Computed values

When RbPb2I4Br (C2/m, #12) is calculated with vdW-DF3-opt2, the ρ_calc is 6.08 g/cm³ and the formation energy with respect to competing phases is 15 meV/atom.
When Hf7Pd35Te12(010) (Cmmm, #65) is calculated with r²SCAN, the ΔE_ads of undissociated H2S at the r²SCAN level is -0.10 eV.
When Tl2Hf4N3 (P-3m1, #164) is calculated with r²SCAN, the ρ_calc is 13.61 g/cm³, the formation energy with respect to competing phases is 111 meV/atom, the cohesive energy (E_coh) is 6.10 eV atom⁻¹ and the DOS at the Fermi level is 0.26 per eV per atom.
We ran r²SCAN on a neutral N vacancy in AlTiN2 (P4/mmm, #123) and found that its net moment change per monovacancy (ΔM_vac) is 0.00 μ_B.
We ran r²SCAN on TbCoP (P63/mmc, #194) (spin-paired calculation) and found that its V/N is 17 Å³ per atom.
As measured, GeSe (Pnma) has a smallest direct gap of 1.15 eV (single crystal, room-temperature absorption). We ran HSE06 on GeSe (Pmn21, #31) and found that its calculated direct gap E_g^dir is 1.35 eV.
When BaAg2Al3(11-21) (P6/mmm, #191) is calculated with r²SCAN, the vacuum work function is 3.5 eV.
When Cs7SbTe2 (P21/m, #11) is calculated with HSE06, the calculated energy gap is 1.1 eV.
We ran HSE06 on Pb15RhS32 (P1, #1) and found that its V/N is 24 Å³ per atom.
We ran HSE06 on Mg6GeO8 (Cmmm, #65) and found that its calculated energy gap is 6.0 eV.
We ran r²SCAN on CoAl2 (Fd-3m, #227) (elements: metals) and found that its minimum anti-site pair energy is 1.68 eV.
When Pt9Au6B2 (P31m, #157) is calculated with r²SCAN, the ρ_calc is 18.97 g/cm³, the formation energy with respect to competing phases is 26 meV/atom, the cohesive energy (E_coh) is 5.04 eV atom⁻¹ and the DOS at the Fermi level is 0.38 per eV per atom.